Simulation summary

With DFT (r2SCAN), we obtain for Al6MoWCo4 (I4/mmm) a volume of 12.6 Å³/atom. Calculations on chalcopyrite ZnSiP2 (I-42d) (+2% biaxial strain in the (100) plane) with MGGAC yield a theoretical band gap of 1.90 eV. In experiments on unstrained ZnSiP2 (I-42d), the band gap is 2.07 eV (experimental pseudodirect gap quoted from Landolt-Börnstein). Calculations on TiO (P-6m2, no. 187) with hybrid DFT (HSE06) yield a theoretical band gap of 0.00 eV. Calculations on Y₃Sb₂Te (P-3m1, no. 164) with r²SCAN+SOC yield a formation energy of -1.50 eV/atom.